First-principles data

Calculations on Cr4Fe2AlGa [Pmmm] (1 + 1 superlattice) with SevenNet-0 (machine-learned potential) yield an atomic volume of 11.7 A^3/atom.
Calculations on Cs2Zn2AsP [P-6m2] (1 + 1 superlattice) with SCAN+rVV10 yield an atomic volume of 29.0 A^3/atom.
With r2SCAN, we obtain for TiZrHf2N2 [Pm, No. 6] (periodic 1/1 multilayer) an atomic volume of 15.0 A^3/atom.
Calculations on ZnSiSbAs [Pc, No. 7] (periodic 2/2 multilayer) with PET-OMat-S (machine-learned potential) yield an atomic volume of 25.1 A^3/atom.
Calculations on YLuTa2N4 [P-3m1] (1 + 1 superlattice) with r2SCAN yield an atomic volume of 11.9 A^3/atom.
Calculations on Pt2SrGe [R-3m, No. 166] with PET-OMat-S (machine-learned potential) yield an atomic volume of 22.5 A^3/atom.
With PBEsol, we obtain for rhombohedral BaTiO3 [R3m] an atomic volume of 12.7 A^3/atom. When BaTiO3 (R3m) is measured, the volume is 12.84 Å³/atom (diffraction).
Calculations on Ag3Cu3Ba4 [P2/m, No. 10] (periodic 1/1 multilayer) with r2SCAN yield an atomic volume of 31.3 A^3/atom.
With PBEsol, we obtain for WTaN [P4/nmm, No. 129] an atomic volume of 12.3 A^3/atom.
With r2SCAN, we obtain for Mo3Ta [Immm, No. 71] an atomic volume of 16.2 A^3/atom.
With PET-MAD-S 1.6+D3(BJ) (machine-learned potential), we obtain for ZnAs2 [I4122, No. 98] an atomic volume of 20.9 A^3/atom. In the lab, ZnAs2 (P21/c) shows a volume of 23.29 Å³/atom (diffraction).
Calculations on CoRuMo [P63/mmc, No. 194] with r2SCAN yield an atomic volume of 13.0 A^3/atom.